Computed values

We ran LDA on PdIr2 in I4/mmm, no. 139 (remark: without LO-TO splitting) and found that its highest optical phonon frequency at Γ is 205 cm⁻¹.
When TaSiCSn in Pmm2, no. 25 is calculated with PET-MAD-S 1.6 (machine-learned potential), the lowest Γ-point phonon frequency excluding acoustic modes (imaginary reported as negative) is 73.49 cm⁻¹.
When a 2D form of CdSe is calculated with PBEsol (remark: without LO-TO splitting), the highest optical phonon frequency at Γ is 160 cm⁻¹.
We ran revTPSS on KCa4AsO3 in P-6m2 and found that its reciprocal of the direction-averaged inverse hole effective mass is 2.223 m_0.
As measured, AuRb (Pm-3m) has a volume of 34.41 Å³/atom (293 K, diffraction). When AuRb in Pm-3m, no. 221 is calculated with r2SCAN+rVV10, the volume is 33 Å³/atom.
When HfTaV4 in R-3m (-4.5% biaxial strain in the (11-20) plane) is calculated with PBE, the unit-cell parameter c is 24.27 Å, the calculated density is 10.18 g/cm3, the average distance from each atom to its closest neighbor is 2.581 Å, the shortest V–X distance (X in the first shell) is 2.416 Å, the distance from vanadium to the furthest atom in its first coordination sphere is 3.109 Å and the (11-20) out-of-plane strain is 6.223 %.
We ran PBEsol on WMoIrO9 in P4mm and found that its a-axis length is 3.772 Å, its unit-cell parameter c is 11.31 Å, its calculated density is 6.356 g/cm3, its average distance from each atom to its closest neighbor is 1.882 Å, its shortest O–X distance (X in the first shell) is 1.875 Å and its distance from oxygen to the furthest atom in its first coordination sphere is 1.900 Å.
When GaInPAs in R3m, no. 160 ((0001) plane strained biaxially by -1.5%) is calculated with LDA, the volume is 23 Å³/atom.